DFT-PBEsol predicts that WRu2Ir in P4/mmm (remark: without LO-TO splitting) has a highest Γ-point phonon frequency of 192 cm^-1.
SOGGA gives TiFeIrIn in F-43m (remark: without LO-TO splitting) a highest Γ-point phonon frequency of 233 cm^-1.
HSE03 gives B3As2Sb in I-4m2, tetragonal (+6.75% [001]/[110] shear strain) a calculated direct band gap of 1.175 eV.
DFT-PBEsol gives YAgCuSi2 in I-4m2, tetragonal a V/N of 17 Å³ per atom.
DFT-r2SCAN predicts that Cs2RbRhF6 in R-3 (remark: doubtful: this method may have relaxed the cell to another structure than the given one) has a total (electronic + ionic) dielectric constant of 7.
r2SCAN+rVV10 gives Zn2SnSiSb4 in I-4, tetragonal (remark: doubtful: it includes the strain energy of another functional's geometry) a ΔHf of 0.0 eV/atom.
DFT-r2SCAN predicts that MgCd2STe2 in C2, monoclinic (remark: doubtful) has a bulk modulus B of 50 GPa.
DFT-HSE06 predicts that RuNiGaAl in Pmmm, orthorhombic has a ΔHf of -0.7 eV/atom.
DFT (LDA) gives vanadium metal in Im-3m, cubic a V/N of 13 Å³ per atom. Experiment gives it a volume of 13.82 Å³/atom (diffraction).
SevenNet-l3i5 (machine-learned potential) predicts that RbCdInF6 in P312, trigonal (remark: without LO-TO splitting) has a highest Γ-point phonon frequency of 434 cm^-1.
DFT-HSE06 predicts that 4H-carborundum has a calculated Eg of 3.2 eV. In experiments on it, the band gap is 3.1 eV (4H, 298 K).
DFT-PBEsol gives Ni5Au in P4/mmm, tetragonal an electronic density of states near the Fermi level (within about 0.2 eV) of 1.580 states/eV per atom, a spin polarization P close to the Fermi level of -76.95 %, a Voigt–Reuss–Hill shear modulus of 77.98 GPa, a Hill Young's modulus EH of 208.5 GPa, a c11 of 331.9 GPa and a c12 of 141.5 GPa.
DFT-r2SCAN gives RbKAu2Se2 in Amm2, orthorhombic a V/N of 32 Å³ per atom.
DFT-PBEsol predicts that caesium peroxide in Cmce, orthorhombic (under uniaxial strain of +2.25% in the [010] direction) has a strain energy per atom of 1.192 meV per atom and a uniaxial stress (+ tensile, − compressive) of 0.660 GPa.
DFT-PBEsol predicts that GaAl2PAs2 in Immm has a V/N of 18 Å³ per atom.
rev-vdW-DF2 gives Ba2CuAu in R3m, rhombohedral a V/N of 38 Å³ per atom.
DFT (LDA) predicts that ScZnGa5 in P4/mmm, tetragonal has an electronic density of states near the Fermi level (within about 0.2 eV) of 0.318 states/eV per atom.
HSE06+D3(BJ) predicts that HfSn2Se4Te2 in C2/m (remark: doubtful: it relaxed to a cell whose proportions differ from the given one's by over 8%) has a calculated Eg of 0.0 eV.
DFT-PBEsol predicts that Hf4SnPbAs6 in I-42m, tetragonal (in the Hf4PbGeAs6 lattice) has a nearest-neighbor distance averaged over all atoms of 2.722 Å and an average Sn-site bond length (8 nearest neighbors) of 2.809 Å.
DFT-HSE06 predicts that NbPtSi in P4/nmm, tetragonal has a lowest ω_opt(Γ) (< 0 if imaginary) of 38.47 cm^-1.
SevenNet-0 (machine-learned potential) gives Ba2Ag2Se3 in C2/m a bulk modulus B of 37 GPa.
PET-OMat-S+D3(BJ) (machine-learned potential) gives CsLiSe in P4/nmm, tetragonal a Voigt–Reuss–Hill shear modulus of 14.14 GPa, a Hill Young's modulus EH of 34.77 GPa, a c11 of 39.66 GPa, a c12 of 13.38 GPa, a c13 of 14.43 GPa and a c33 of 30.41 GPa.
DFT-PBEsol predicts that rock-salt magnesium telluride (biaxial ε∥ = +1%, (001) plane) has a V/N of 26 Å³ per atom. When unstrained MgTe (P63mc) is measured, the volume is 33.00 Å³/atom (diffraction).
DFT-PBEsol predicts that BaTiN2 in I-42d, tetragonal has a lowest ω_opt(Γ) (< 0 if imaginary) of 83.75 cm^-1, a mean high-frequency relative permittivity of 7.832, an isotropically averaged refractive index n(λ → ∞) of 2.799 and a linear birefringence (e-ray index minus o-ray index) of -0.157.
DFT-PBEsol predicts that SnHfSi2O7 in C2, monoclinic has a total (electronic + ionic) dielectric constant of 25.
DFT (LDA) predicts that SrNiSO6 in P312, trigonal has a lowest ω_opt(Γ) (< 0 if imaginary) of 135.8 cm^-1.
SCAN predicts that Y4S2TeSeH4 in C2/m, monoclinic (in the La4S2TeSeH4 lattice) has a calculated Eg of 2.2 eV.
DFT-HSE06 predicts that silver(I) hexafluoroantimonate in R-3, rhombohedral (under an applied pressure of 6 GPa) (remark: without LO-TO splitting) has a highest Γ-point phonon frequency of 667 cm^-1.
DFT-PBEsol gives NbPt in Amm2, orthorhombic a V/N of 16 Å³ per atom.
BEEF-vdW predicts that InSi5 in P4/mmm, tetragonal has an electronic density of states near the Fermi level (within about 0.2 eV) of 0.444 states/eV per atom.
DFT-PBEsol gives Hf2Ta2C3 in I4/mmm, tetragonal an electron-phonon resistivity at 300 K of 43 μΩ-cm.
DFT-PBEsol gives Sr3Se2Te in P-3m1, trigonal a Debye temperature ΘD from the average sound velocity of 245.3 K.